Computed values

compound & space group & functional & remark & formation energy [eV atom⁻¹] & measured \\
\hline
Pb₃Bi₂S₆ & R3̄m & r²SCAN+rVV10 & - & -0.62 & - \\
Pb₂Si₃Ge₅ & R3m & PET-OMat-S (machine-learned potential) & - & 0.21 & - \\
NaLiAl2Se4 & I-4 & GGA-PBEsol & - & -1.02 & - \\
SrTa2O6 & P4/mmm & DFT-LDA & - & -3.34 & - \\
NaHgSb & P4/nmm & r²SCAN+rVV10 & doubtful: it includes the strain energy of another functional's geometry & -0.26 & - \\
InGaAs₂ & P3m1 & r²SCAN & - & -0.38 & - \\
BaRuAs₂ & R3̄m & optB88-vdW & - & -0.57 & - \\
TiHf₂Nb₃C₃ & R3 & HSE & - & -0.66 & - \\
HgSbO2F & P21/m & rVV10 & - & -1.27 & - \\
ZnHgO₂ & R3̄m & r²SCAN & - & -0.96 & - \\
Hf₃Mo₂Pd & P4/mmm & HSE & doubtful: it includes the strain energy of another functional's geometry & -0.27 & - \\
Co₂AgSi₂ & P4/mbm & GGA-PBEsol & - & -0.41 & - \\
GaAlB2N4 & Pm & DFT-LDA & - & -1.13 & - \\
AgAuCuSbSe₄ & I4̄ & HSE & - & -0.14 & - \\
B2 ScZn & Pm-3m & r²SCAN+SOC & - & -0.43 & formation enthalpy -83 kJ/mol (298 K, high-temperature direct synthesis calorimetry) \\
Ga₂InNSb₂ & Imm2 & optB86b-vdW & - & -0.05 & - \\